DFT results

Compound & Symmetry & Case & Functional & Volume [Å^3/atom] & observed \\
\hline
Pt3Si7 & No. 229 & - & SevenNet-0 (machine-learned potential) & 16 & - \\
novgorodovaite (CaCH2O3Cl) & - & biaxially strained by -0.5% in the (001) plane & DFT-PBEsol & 11 & unstrained CaCH2O3Cl (C2/m): volume = 11.88 Å³/atom (diffraction) \\
MgZn3O4 & No. 25 & biaxially strained by -2% in the (001) plane & DFT-PBEsol & 12 & - \\
Sn2SSe3 & No. 156 & - & DFT (LDA) & 24 & - \\
hexagonal close-packed titanium & - & - & PET-MAD-S 1.6 (machine-learned potential) & 17 & volume = 17.64 Å³/atom (diffraction) \\
full-Heusler MnNi2Sn & - & under uniaxial strain of +1% in the [110] direction & MACE-MPA-0 (machine-learned potential) & 14 & unstrained MnNi2Sn (Fm-3m): volume = 13.91 Å³/atom (diffraction) \\
Zn8S5Se3 & No. 156 & biaxially strained by -2% in the (0001) plane & Stillinger-Weber (force field) & 21 & - \\
MgZnO2 & P4/mmm & -4.5% uniaxial strain along [100] & PBE+D3 & 10 & - \\
ilmenite silver bismuthate & - & under uniaxial strain of +1.2% in the [0001] direction & DFT-PBEsol & 15 & unstrained AgBiO3 (R-3): volume = 14.81 Å³/atom (diffraction) \\
Ni2STe & No. 187 & - & SevenNet-l3i5 (machine-learned potential) & 16 & - \\
LiScCo4Se8 & No. 216 & - & DFT-r2SCAN & 20 & - \\
RuCrCN & No. 186 & at 7.5 GPa & AM05 & 9 & - \\
Mg2CdZnO4 & P3m1 & P3m1 order with 30% unlike pairs & SevenNet-0 (machine-learned potential) & 13 & - \\
CdZnO2 & No. 156 & biaxially strained by +1.5% in the (0001) plane & MACE-MPA-0 (machine-learned potential) & 15 & - \\
tantalum phosphide (TaP) & No. 187 & - & DFT-PBE & 16 & - \\
Pt2Pd2GeSi & No. 8 & - & DFT-r2SCAN & 16 & - \\